Benchmark for ErRh4B4 (P42/nmc)

Volume. Calculations give 11.68 Å³/atom with PBE and 11.51 Å³/atom with r2SCAN. Experiment gives 11.48 Å³/atom (diffraction).